Measurements on unstrained ZrS (NaCl type, Fm-3m) find a band gap of 0 eV (a metal, no gap). When zirconium monosulfide (ZrS) (P4/nmm) (uniaxially strained by +2% along [100]) is calculated with HSE06, the calculated Eg is 0.0 eV.
When BNH2 (P43212) is calculated with LMBJ, the hole effective mass (harmonic mean over directions) is 5.023 m₀.
We ran r²SCAN+D3(BJ) on TaSn3Te8 (P-3m1) and found that its near-Fermi-level density of states (DOS, window half-width ≈ 0.4 eV) is 0.453 states/eV per atom.
We ran r²SCAN on Pd8Zn2Sb (C2/m) and found that its near-Fermi-level density of states (DOS, window half-width ≈ 0.4 eV) is 0.427 states/eV per atom.
We ran HSE06 on SrCaPb2Te4 (Imma) (Imma chemical order, 46% hetero-pairs) and found that its density is 6.227 g/cm3, its ⟨dNN⟩ is 3.257 angstrom, its a-axis length is 9.259 angstrom, its lattice parameter b is 9.260 angstrom and its c is 13.09 angstrom.
We ran rev-vdW-DF2 on In2Ga4SeS5 (Cm) (+5.4% [010]/[100] shear strain) and found that its conduction-band effective mass is 0.15 m₀.
We ran HSE06 on Sr4Hf4O11 (Amm2) and found that its calculated Eg is 1.5 eV.
We ran GGA-PBEsol on RbNaPb2P2 (P3m1) (remark: doubtful) and found that its static dielectric constant ε0 is 15.
When Co2Mn3 (C2/m) is calculated with MACE-MPA-0 (machine-learned potential) (remark: not the ground state), the lowest zone-centre optic mode frequency (negative when imaginary) is 131.1 cm⁻¹.
When ZrMnPd6 (P4/mmm) is calculated with LDA, the net magnetic moment μ is 0.5 μB per atom.
When Ag3BiSe4 (Pc) is calculated with TM (remark: doubtful: it includes the strain energy of another functional's geometry), the configurational energy (I-42m ordering taken as zero) is 18.81 meV/atom.
When PbZn5S4Te2 (R3) is calculated with r²SCAN, the E_form is -0.7 eV per atom.
We ran GGA-PBEsol on Ta2Co2Ag (P4/mbm) and found that its calculated Eg is 0.0 eV.
We ran r²SCAN on Ti2Cu3 (P4/nmm) (under biaxial strain of +2.4% in the (001) plane) and found that its net magnetic moment μ is 0.1 μB per atom.
We ran r²SCAN on Mo3V2 (P4/mmm) and found that its near-Fermi-level density of states (DOS, window half-width ≈ 0.2 eV) is 0.624 states/eV per atom.
In the lab, Ti2P (P-62m) shows a volume of 14.75 Å³/atom (diffraction). When Ti2P (Pnma) is calculated with r²SCAN, the volume is 15 Å³ per atom.